SCAN run on cesium bismuth telluride (CsBi4Te6) (C2/m) finished: calculated direct band gap = 0.35 eV; vs observed: band gap = 0.08 eV (approximate)
rev-vdW-DF2 run on tetragonal CsAuCl3 perovskite (I4/mmm) finished: cell volume per atom = 29.7 Å³/atom; vs observed: volume = 30.49 Å³/atom (diffraction)
r2SCAN0 run on InBr (Cmcm) finished: high-frequency dielectric constant ε_∞ = 6.00; vs observed: electronic permittivity = 6.5
SCAN run on rock-salt silver bromide (Fm-3m) finished: Γ-point TO mode frequency = 83.3 cm⁻¹; vs observed: zone-centre TO phonon = 79.5 cm⁻¹ (290 K)
MACE-MPA-0 (a learned potential that was trained on PBE), at its own relaxed structure and not DFT's run on mercury(II) chloride (HgCl2) (Pnma) finished: formation energy from the elements = -0.60 eV atom⁻¹; vs observed: formation enthalpy = -224.3 kJ/mol (298.15 K)
vdW-DF3-opt2 run on chromium germanium carbide MAX phase (P63/mmc) finished: spin contribution to the Cr magnetic moment = 0.62 μB
BEEF-vdW run on inverse spinel nickel ferrite (Imma) finished: lattice parameter along the a axis = 5.949 Å, cell length b = 5.968 Å, lattice parameter c = 8.360 Å
PBE0 run on bromellite (beryllium oxide) finished: high-frequency dielectric constant ε_∞ = 2.93; vs observed: electronic permittivity = 2.95 (wurtzite)
r2SCAN meta-GGA run on hexagonal MnPtGa (P63/mmc) finished: lattice parameter along the a axis = 4.328 Å, lattice parameter c = 5.588 Å; vs observed: a = 4.328, c = 5.576 Å (diffraction)
MS2 run on cadmium stannate (Cd2SnO4) (Pbam) finished: formation energy from the elements = -1.37 eV atom⁻¹
r2SCAN+rVV10 run on hcp zirconium finished: incompressibility = 97 GPa; vs observed: bulk modulus = 94.7 GPa (300 K, isothermal)
r2SCAN+D3 run on B11 AuTi (P4/nmm) finished: formation energy from the elements = -0.48 eV atom⁻¹
r2SCAN+D3 run on hexagonal yttrium disilicide finished: cell volume per atom = 18.8 Å³/atom; vs observed: volume = 17.71 Å³/atom (diffraction)
r2SCAN+rVV10 run on Al2SiO4(OH)2 (Pnma) finished: cell volume per atom = 8.1 Å³/atom
DFT (PBE) run on cubic boron arsenide (F-43m) finished: lattice parameter along the a axis = 4.809 Å; vs observed: a = 4.777 Å (cubic, 298 K)
SCAN run on lithium trihydrogen selenite (Li(H2SeO3)(HSeO3)) (Pc) finished: formation energy from the elements = -1.14 eV atom⁻¹; vs observed: formation enthalpy = -1371.7 kJ/mol (single crystal, 298.15 K, solution calorimetry)
RPBE run on AgYbGe (P-62m) finished: elastic tensor component C33 = 81.2 GPa, elastic tensor component C44 = 42.6 GPa, elastic tensor component C66 = 25.6 GPa; vs observed: C33 = 39.7 GPa (hexagonal, single crystal, 4.2 K, zero field, ultrasonic phase comparison), C44 = 34.4 GPa (single crystal, 4.2 K, zero magnetic field, ultrasonic phase comparison), C66 = 25 GPa (ZrNiAl type, single crystal, 4.2 K, ultrasonic phase comparison)
DFT (PBEsol) run on AgLaSb2 (P4/nmm) finished: cell volume per atom = 25.5 Å³/atom
rev-vdW-DF2 run on B1 barium oxide finished: calculated direct band gap = 1.98 eV; vs observed: smallest direct gap = 3.98 eV (NaCl type, single crystal, 2 K, direct gap at X point)
BLYP run on SrLiBO3 (P21/c) finished: formation energy from the elements = -2.81 eV atom⁻¹
r2SCAN+D4 run on B2 TiNi (Pm-3m) finished: cell volume per atom = 13.3 Å³/atom; vs observed: TiNi (P21/m): volume = 13.70 Å³/atom (diffraction)
vdW-DF3-opt2 run on CdK3B5O10 (P21/c) finished: formation energy from the elements = -2.37 eV atom⁻¹
DFT (PBE) run on Pt2Tm (Fd-3m) finished: cell volume per atom = 18.6 Å³/atom; vs observed: volume = 17.97 Å³/atom (diffraction)
r2SCAN, corrected for spin-orbit coupling run on Sn2ZnNa2S6 (Fdd2) finished: formation energy from the elements = -0.85 eV atom⁻¹
vdW-DF2 run on bixbyite yttria finished: formation energy from the elements = -3.97 eV atom⁻¹; vs observed: formation enthalpy = -1905.4 kJ/mol (α, 298 K)
optB86b-vdW run on CeIn3 (Pm-3m) (remark: in its own antiferromagnetic order) finished: magnetic moment = 0.00 μB per atom
B3LYP run on ZnDyCsTe3 (Cmcm) (remark: 4f levels left out) finished: calculated direct band gap = 2.58 eV; vs observed: band gap = 2.12 eV (orthorhombic, approximate)
BLYP run on AgTaO3 (R3c) finished: lattice parameter along the a axis = 5.636 Å, lattice parameter c = 14.084 Å; vs observed: a = 5.528, c = 13.716 Å (trigonal)
PBE0 run on delafossite CoPdO2 (R-3m) finished: incompressibility = 234 GPa; vs observed: bulk modulus = 224 GPa (3-layer polytype, powder, high-pressure XRD to 10 GPa)
DD-r2SCANH with spin-orbit coupling run on zirconium triselenide (ZrSe3) (P21/m), geometry optimized at the r²SCAN+rVV10 level finished: calculated direct band gap = 1.39 eV
r2SCANh run on perovskite samarium chromite finished: formation energy from the elements = -3.24 eV atom⁻¹
revPBE+D3 run on FeTe2O5Br (P21/c) (remark: D3 may have made this false) finished: formation energy from the elements = -0.94 eV atom⁻¹